In the lab, unstrained PbS (Fm-3m) shows a volume of 26.15 Å³/atom (diffraction). Calculations on galena (PbS) (space group Fm-3m, #225) ((111) biaxial strain, ε = -1%) with PET-OMAD-S (machine-learned potential) yield a V/N of 25.5 Å^3/atom.

Calculations on Cu4Ga2NiPt5 (space group C2/m, #12) (pressurized to 12 GPa) with HSE06 yield a V/N of 12.8 Å^3/atom.

With r2SCAN+D3(BJ), we obtain for Nb3HfCN3 (space group I4mm) a V/N of 11.0 Å^3/atom.

Calculations on CuPd3Pt2 (space group P4/mmm, #123) with r²SCAN yield a V/N of 14.5 Å^3/atom.

Calculations on AgGaPt2 (space group P4/mmm, #123) with mBEEF yield a V/N of 15.1 Å^3/atom.

Calculations on GeSiC2 (space group P-6m2) (-0.5% uniaxial strain along [11-20]) with HSE06+D3(BJ) yield a V/N of 14.0 Å^3/atom.

Calculations on YAgSe2 (space group P-3m1) with PET-OMat-S+D3(BJ) (machine-learned potential) yield a V/N of 23.2 Å^3/atom.

Calculations on Al6HfZn3Zr2 (space group C2/m, #12) with PET-MAD-S 1.6 (machine-learned potential) yield a V/N of 16.5 Å^3/atom.

Calculations on Cu2O4Si (space group I-42d, #122) with PBEsol (remark: doubtful) yield a V/N of 11.1 Å^3/atom.

Calculations on CdPbSe4Sn2 (space group Pmmm, #47) with optB88-vdW yield a V/N of 27.2 Å^3/atom.

Experimentally, unstrained HgTe (F-43m) has a volume of 33.70 Å³/atom (diffraction). With PBEsol+D3(BJ), we obtain for HgTe (space group F-43m) (-0.5% uniaxial strain along [110]) a V/N of 33.2 Å^3/atom.

Calculations on CGaHf2 (space group R-3m, #166) with r2SCAN+SOC yield a V/N of 16.1 Å^3/atom.

Experiment gives unstrained Ni3Fe (Pm-3m) a volume of 11.14 Å³/atom (diffraction). Calculations on L12 Ni3Fe (space group Pm-3m) (-2% uniaxial strain along [110]) with EAM (force field) yield a V/N of 11.0 Å^3/atom.

With HSE06, we obtain for Cu2InTa2 (space group I4/mmm, #139) a V/N of 16.9 Å^3/atom.

With LDA, we obtain for ordered MgSe0.4Te0.6 (space group I-4m2, #119) (-1.6% strain applied along the [001] axis) a V/N of 29.9 Å^3/atom.

Calculations on GaRuSr2 (space group R3m, #160) ((0001) biaxial strain, ε = -1.5%) with PET-MAD-S 1.6 (machine-learned potential) yield a V/N of 31.8 Å^3/atom.